1. Al2B2Fe [P4/mbm]: SevenNet-0 (machine-learned potential) minimum optical phonon frequency ω_min at the Γ point (imaginary modes negative) 163.2 1/cm
2. GeHf2O8Si [Pmma]: DFT-PBEsol electron effective mass m* 0.42 m0
3. Ag6Co3Cu6Ru [Pm]: PBEsol+DMFT computed VBM–CBM gap 0.0 eV
4. C6H6BFO2 [P2_1/c]: MS1 computed VBM–CBM gap 4.2 eV
5. CoScSi2Ti [C2/m]: SCAN+rVV10 electronic density of states near the Fermi level (within about 0.2 eV) 0.520 states/eV per atom
6. BiNbO4 [Cmc21]: rSCAN computed smallest valence-to-conduction band gap at the same k-point 3.116 eV; vs experiment: BiNbO4 (P-1): optical gap 3.36 eV (at an unstated temperature, by diffuse reflectance, on a polycrystal)
7. Y4Zn3Ga [R-3m]: DFT-r2SCAN volume per atom 23 Å³ per atom
8. Na2NiO4Pb [P2/m]: DFT-r2SCAN electron effective mass m* 0.39 m0
9. yttrium tantalate [P-4m2], at 10 GPa: DFT-PBEsol (remark: doubtful: two programs disagree under PBEsol) harmonic average of the effective mass of holes over crystal directions 1.419 m0
10. C2H7N3S2 [P-1]: r2SCAN+D3(BJ) formation energy 0.0 eV atom⁻¹
11. Ag2CdSe2SnTe2 [Aem2]: DFT-PBEsol formation energy -0.2 eV atom⁻¹
12. BFe6P2 [P-62m], without spin polarization: AM05 computed VBM–CBM gap 0.0 eV
13. AlCoLa2O6 [R-3]: MACE-MPA-0 (machine-learned potential) c44 29.19 GPa, ν_VRH 0.395, polycrystalline longitudinal sound velocity 5.239 km s⁻¹, isotropic aggregate VS 2.184 km s⁻¹, Debye characteristic temperature from elastic data 324.8 K
14. RuNi6Cu [P4/mmm]: HSE12 (remark: doubtful: it relaxed to a cell whose proportions differ from the given one's by over 8%) net magnetic moment μ 1.0 μB/atom
15. CO2 [Pbcn]: HSE06+D3 (remark: doubtful) harmonic average of the effective mass of holes over crystal directions 3.486 m0
16. MnO3Ti [R3c], (0001) plane strained biaxially by -1.6%: DFT-r2SCAN strain perpendicular to the (0001) plane 1.545 %
17. NiSi3Ti [Cmmm], using the ZrNiSi3 cell parameters: DFT-PBEsol electronic density of states near the Fermi level (within about 0.2 eV) 0.312 states/eV per atom
18. O6Sr2TiZr [P4/mmm], using the Ba2ZrTiO6 cell parameters: DD-r2SCANH computed VBM–CBM gap 3.6 eV
19. AuIn8 [I4/mmm]: DFT-PBEsol volume per atom 24 Å³ per atom
20. MoNbS6Ti [P3m1], (0001) plane strained biaxially by +1%: rVV10 (remark: doubtful: the average over energy may be far from the value at the Fermi level itself, and can even change the other way) electronic density of states near the Fermi level (within about 0.2 eV) 0.539 states/eV per atom
21. SiTe4Zn2 [I-42m]: DFT-PBEsol minimum optical phonon frequency ω_min at the Γ point (imaginary modes negative) 57.12 1/cm, ε∞ (isotropic average) 9.810, mean long-wavelength refractive index 3.132
22. GaAl4As4Sb [I-4m2]: DFT-PBEsol volume per atom 24 Å³ per atom
23. ordered Cd0.75Zn0.25S [R-3m], at 4 GPa: GW (G₀W₀@r2SCAN) strong-absorption onset (α = 10 μm⁻¹) 3.551 eV, reflectance at 589 nm 23.77 %, real part of the complex refractive index at 589 nm 2.903, 589 nm extinction coefficient 0.007, real part of the complex refractive index at 193 nm 1.785, 193 nm extinction coefficient 2.352
24. MnTe4Ti [P-3m1], (0001) plane strained biaxially by -1.5%: rev-vdW-DF2+SOC electronic density of states near the Fermi level (within about 0.2 eV) 0.591 states/eV per atom, maximum local spin moment 2.695 μ_B, maximum absolute site-resolved orbital moment m_orb 0.069 μ_B